Calculated properties

1. tetragonal Pb$_2$TiO$_6$ [P4$_2$/mnm], temperature: 300: HSE06 lattice part of the thermal conductivity parallel to c at room temperature (Boltzmann transport theory, HSE06 hybrid DFT) 6.26 W m-1 K-1
2. GaN, temperature: 300: HSE06 lattice part of the thermal conductivity parallel to c at room temperature (Boltzmann transport theory, HSE06 hybrid DFT) 232.57 W m-1 K-1; vs measured: thermal conductivity 225 W/(m K) (wurtzite, along c, low defect density, natural isotopes)
3. monoclinic LiSi$_3$As$_3$ [C2/m], temperature: 300: HSE06 lattice part of the thermal conductivity parallel to c at room temperature (Boltzmann transport theory, HSE06 hybrid DFT) 5.66 W m-1 K-1
4. hexagonal Hf$_2$ZrO$_3$ [P-62m], temperature: 300: HSE06 lattice part of the thermal conductivity parallel to c at room temperature (Boltzmann transport theory, HSE06 hybrid DFT) 30.84 W m-1 K-1
5. hexagonal ordered W$_{0.25}$Mo$_{0.75}$S$_2$ [P6$_3$/mmc], temperature: 300: HSE06+D3 lattice part of the thermal conductivity parallel to c at room temperature (Boltzmann transport theory, HSE06 hybrid DFT) 7.13 W m-1 K-1
6. MgO, temperature: 300, grain: 1: HSE06 lattice part of the thermal conductivity parallel to c at room temperature (Boltzmann transport theory, HSE06 hybrid DFT) 54.38 W m-1 K-1; vs measured: thermal conductivity 60 W/(m K) (295 K)
7. tetragonal K$_2$ZnV$_2$O$_7$ [P-42$_1$m], temperature: 300: HSE06 lattice part of the thermal conductivity parallel to c at room temperature (Boltzmann transport theory, HSE06 hybrid DFT) 0.59 W m-1 K-1
8. monoclinic LaNdO$_2$(O$_2$) [Cm], temperature: 300: HSE06 lattice part of the thermal conductivity parallel to c at room temperature (Boltzmann transport theory, HSE06 hybrid DFT) 6.58 W m-1 K-1
9. inverse perovskite Sr$_3$SbN, temperature: 300: HSE06 lattice part of the thermal conductivity parallel to c at room temperature (Boltzmann transport theory, HSE06 hybrid DFT) 2.77 W m-1 K-1
10. orthorhombic YNi$_2$ScO$_7$ [Imma], temperature: 300: HSE06 lattice part of the thermal conductivity parallel to c at room temperature (Boltzmann transport theory, HSE06 hybrid DFT) 2.63 W m-1 K-1
11. orthorhombic YWN$_3$ [Pnma], temperature: 300: HSE06 lattice part of the thermal conductivity parallel to c at room temperature (Boltzmann transport theory, HSE06 hybrid DFT) 4.29 W m-1 K-1
12. monoclinic CaV$_2$O$_6$ [C2/c], temperature: 300: HSE06 lattice part of the thermal conductivity parallel to c at room temperature (Boltzmann transport theory, HSE06 hybrid DFT) 3.43 W m-1 K-1